Simulation summary

| compound | space group | system | lab value | method | remark | result |
|---|---|---|---|---|---|---|
| Al<sub>3</sub>Cu<sub>2</sub> | P-3m1 | (0001) in-plane biaxial strain of +1.6% | - | PBEsol | - | theoretical band gap 0.00 eV |
| Hf<sub>2</sub>CN | C2 | (001) in-plane biaxial strain of +2.25% | - | PBE | - | density of states within about 0.4 eV of the Fermi level 0.238 states/eV per atom; energy relative to the unstrained cell 19.45 meV/atom; mean in-plane stress, positive in tension 11.29 GPa |
| B3 ZnO | - | -3% strain applied along the [111] axis | unstrained ZnO (zinc blende, F-43m): band gap 3.27 eV | RPBE | - | theoretical smallest direct gap 0.903 eV |
| trigonal Se | P3221 | at 1.5 GPa | Se (P3221) at ambient pressure: smallest direct gap 1.95 eV (at an unstated temperature) | PBE+D2 | - | theoretical smallest direct gap 0.302 eV |
| wurtzite GaP | P6<sub>3</sub>mc | - | GaP (P63mc): band gap 2.19 eV (nanostructure, film, 10 K, photoluminescence excitation) | PW91 | - | theoretical smallest direct gap 1.367 eV |
| TaNbN2 | Imm2 | +2.4% biaxial strain in the (001) plane | - | PBE | - | volume 11.3 Å³/atom |
| SnMgN<sub>2</sub> | P3m1 | (0001) in-plane biaxial strain of -1% | - | WC | - | lowest optical phonon at the zone centre (negative if imaginary) 120.4 cm⁻¹ |
| NbSiC<sub>2</sub> | P3m1 | ordering with P3m1 symmetry, 38% of pairs unlike | - | optB88-vdW | doubtful: it includes the strain energy of another functional's geometry | formation energy 0.04 eV/atom |
| Sn<sub>3</sub>Pt<sub>2</sub> | P6<sub>3</sub>/mmc | - | - | r2SCAN | doubtful: it includes the strain energy of another functional's geometry | formation energy -0.51 eV/atom |
| WTiZnO<sub>6</sub> | Cm | +1% strain applied along the [100] axis | - | LDA | - | longest distance from O to its first shell of neighbours 2.147 Å; mean transverse strain -0.314 % |
| Al<sub>3</sub>InO<sub>6</sub> | R3 | (0001) in-plane biaxial strain of +2.4% | - | PBE+D3 | - | theoretical band gap 3.34 eV |
| Sn<sub>6</sub>Re<sub>6</sub>Sc | P6/mmm | using the ScMn<sub>6</sub>Sn<sub>6</sub> cell parameters | - | PBE | - | density of states within about 0.4 eV of the Fermi level 0.819 states/eV per atom |